DFT results

We ran DFT (LDA) on tetragonal LuCoBN [P4/nmm, no. 129] and found that its density of states within about 0.2 eV of the Fermi level is 0.249 states/eV per atom.

We ran hybrid DFT (HSE06) on cubic NbCo4Ag [F-43m, no. 216] and found that its density of states within about 0.2 eV of the Fermi level is 0.599 states/eV per atom, its spin polarisation near the Fermi level is -49.99 % and its largest spin moment on one atom is 2.033 μB.

We ran hybrid DFT (HSE06) on cubic perovskite strontium ferrate(IV) (ε_[001] = +3%, uniaxial) and found that its density of states within about 0.2 eV of the Fermi level is 0.080 states/eV per atom, its spin polarisation near the Fermi level is 100 %, its largest spin moment on one atom is 3.639 μB, its energy relative to the unstrained cell is 6.353 meV/atom and its uniaxial stress, positive in tension is 5.723 GPa. Experiment gives unstrained SrFeO3 (perovskite, Pm-3m) an ordered moment of 2.7 μB (for Fe, 77 K, helical spin structure).

When Hf2Si3C5 [I-4m2] is calculated with rev-vdW-DF2, the density of states within about 0.2 eV of the Fermi level is 0.084 states/eV per atom.

We ran optB86b-vdW on rhombohedral Ta2CSn [R-3m, no. 166] and found that its density of states within about 0.2 eV of the Fermi level is 0.581 states/eV per atom and its mean Fermi velocity is 5.310 10⁵ m/s.

When Ti3Si [I4/mmm] (on the lattice of Ti3Ge) is calculated with hybrid DFT (HSE06), the density of states within about 0.2 eV of the Fermi level is 0.601 states/eV per atom and the mean Fermi velocity is 3.567 10⁵ m/s.

We ran rev-vdW-DF2 on tetragonal Ni2As [P4/nmm, no. 129] (at the lattice parameters of Cu2As) and found that its density of states within about 0.2 eV of the Fermi level is 0.996 states/eV per atom.

When Mo4WRu3 [I4/mmm] is calculated with DFT (PBEsol), the density of states within about 0.2 eV of the Fermi level is 1.358 states/eV per atom.

We ran rev-vdW-DF2 on tetragonal PtRuNi2Si2 [P4mm, no. 99] and found that its density of states within about 0.2 eV of the Fermi level is 0.738 states/eV per atom.

We ran DFT (r2SCAN) on hexagonal Pt5In [P-62m, no. 189] (biaxially strained by -0.8% in the (0001) plane) and found that its density of states within about 0.2 eV of the Fermi level is 1.016 states/eV per atom, its energy relative to the unstrained cell is 1.925 meV/atom and its mean in-plane stress, positive in tension is -2.353 GPa.

We ran HISS on tetragonal PbGe4C [I-4m2, no. 119] (at a pressure of 3 GPa) and found that its density of states within about 0.2 eV of the Fermi level is 0.119 states/eV per atom.

We ran r2SCAN+rVV10 on tetragonal LaSc2Ga2 [I4/mmm, no. 139] and found that its density of states within about 0.2 eV of the Fermi level is 0.687 states/eV per atom.

When tetragonal Ti3Cu2Pd [P4/mmm, no. 123] (at the lattice parameters of Ti3Ir2Pd) is calculated with vdW-DF-cx, the density of states within about 0.2 eV of the Fermi level is 1.490 states/eV per atom.

We ran hybrid DFT (HSE06) on tetragonal Ti6IrPd [I4/mmm, no. 139] and found that its density of states within about 0.2 eV of the Fermi level is 0.849 states/eV per atom.

We ran hybrid DFT (HSE06) on tetragonal Pt3ZnGa2 [P4/mmm, no. 123] and found that its density of states within about 0.2 eV of the Fermi level is 0.232 states/eV per atom.

We ran rSCAN on tetragonal Mg3Ti4Al [P4/mmm, no. 123] (at the lattice parameters of Mg3Sc4Al) and found that its density of states within about 0.2 eV of the Fermi level is 0.926 states/eV per atom, its spin polarisation near the Fermi level is 17.09 % and its largest spin moment on one atom is 1.095 μB.

When cubic Co3Ni [Pm-3m, no. 221] (at a pressure of 4.5 GPa) is calculated with DFT (LDA), the density of states within about 0.2 eV of the Fermi level is 1.073 states/eV per atom, the mean Fermi velocity is 2.879 10⁵ m/s, the spin polarisation near the Fermi level is -65.19 % and the largest spin moment on one atom is 1.575 μB.

We ran DFT (r2SCAN) on trigonal Cu2In3 [P-3m1, no. 164] (at the lattice parameters of Pd2In3) and found that its density of states within about 0.2 eV of the Fermi level is 0.385 states/eV per atom, its Drude plasma energy (mean over directions) is 7.527 eV, its Drude plasma energy (in the basal plane) is 7.528 eV, its Drude plasma energy (along c) is 7.526 eV, its resistivity times mean free path, ρλ (mean over directions) is 10.15 10⁻¹⁶ Ω m² and its resistivity times mean free path, ρλ (in the basal plane) is 10.28 10⁻¹⁶ Ω m².

When hexagonal CaAg3Si2 [P6/mmm, no. 191] is calculated with hybrid DFT (HSE06), the density of states within about 0.2 eV of the Fermi level is 0.369 states/eV per atom.

We ran HISS on orthorhombic NbPt2 [Immm, no. 71] (shear strain of +4.5% between the [100] and [001] directions) and found that its density of states within about 0.2 eV of the Fermi level is 0.381 states/eV per atom, its mean Fermi velocity is 8.489 10⁵ m/s, its energy relative to the unstrained cell is 8.379 meV/atom and its shear stress is 3.745 GPa.

When hexagonal InSnSb [P63mc, no. 186] (ε_[0001] = +1.2%, uniaxial) is calculated with HSEsol+SOC, the density of states within about 0.2 eV of the Fermi level is 0.343 states/eV per atom, the energy relative to the unstrained cell is 0.739 meV/atom and the uniaxial stress, positive in tension is 0.714 GPa.

When trigonal NaCsTa2S4 [P-3m1, no. 164] is calculated with WC, the density of states within about 0.2 eV of the Fermi level is 0.119 states/eV per atom.

When hexagonal YZnGa [P63mc, no. 186] (at a pressure of 12 GPa) is calculated with HSE12, the density of states within about 0.2 eV of the Fermi level is 0.088 states/eV per atom.

We ran SCAN on Ta2SiB [P63/mmc] (on the lattice of Ta2GaB) and found that its density of states within about 0.2 eV of the Fermi level is 0.307 states/eV per atom.

When hexagonal LaGaGe [P6/mmm, no. 191] is calculated with DFT (r2SCAN), the density of states within about 0.2 eV of the Fermi level is 0.282 states/eV per atom, the Drude plasma energy (mean over directions) is 3.122 eV, the Drude plasma energy (in the basal plane) is 3.344 eV, the Drude plasma energy (along c) is 2.623 eV, the resistivity times mean free path, ρλ (mean over directions) is 29.66 10⁻¹⁶ Ω m² and the resistivity times mean free path, ρλ (in the basal plane) is 27.57 10⁻¹⁶ Ω m².

We ran DFT (LDA) on trigonal In4NAs3 [P3m1, no. 156] (at a pressure of 3 GPa) and found that its density of states within about 0.2 eV of the Fermi level is 0.101 states/eV per atom.

We ran HISS on WMoPt2 [Pmmm] (on the lattice of WMoRh2) and found that its density of states within about 0.2 eV of the Fermi level is 0.654 states/eV per atom.

We ran PBEsol+SOC on hexagonal MnCoGe and found that its density of states within about 0.2 eV of the Fermi level is 0.832 states/eV per atom, its largest spin moment on one atom is 2.893 μB and its largest orbital moment on one atom, in size is 0.020 μB. Experimentally, MnCoGe (P63/mmc) has an ordered moment of 2.4 μB (hexagonal Ni2In-type, for Mn, NMR).

When hexagonal Ti4AlO2S [P-6m2, no. 187] is calculated with r2SCAN-L, the density of states within about 0.2 eV of the Fermi level is 0.627 states/eV per atom.

We ran DFT (LDA) on orthorhombic IrGe2 [Pnnm, no. 58] and found that its density of states within about 0.2 eV of the Fermi level is 0.419 states/eV per atom.

We ran DFT (r2SCAN) on La2ZrInO [P4/mmm] and found that its density of states within about 0.2 eV of the Fermi level is 0.926 states/eV per atom, its Drude plasma energy (mean over directions) is 3.186 eV, its Drude plasma energy (in the basal plane) is 2.993 eV, its Drude plasma energy (along c) is 3.540 eV, its resistivity times mean free path, ρλ (mean over directions) is 16.30 10⁻¹⁶ Ω m² and its resistivity times mean free path, ρλ (in the basal plane) is 20.00 10⁻¹⁶ Ω m².

When rock-salt indium mononitride (ε = +3% along [110], all other strain components zero) is calculated with DFT (PBEsol), the density of states within about 0.2 eV of the Fermi level is 0.069 states/eV per atom, the energy relative to the unstrained cell is 10.82 meV/atom and the uniaxial stress, positive in tension is 8.899 GPa.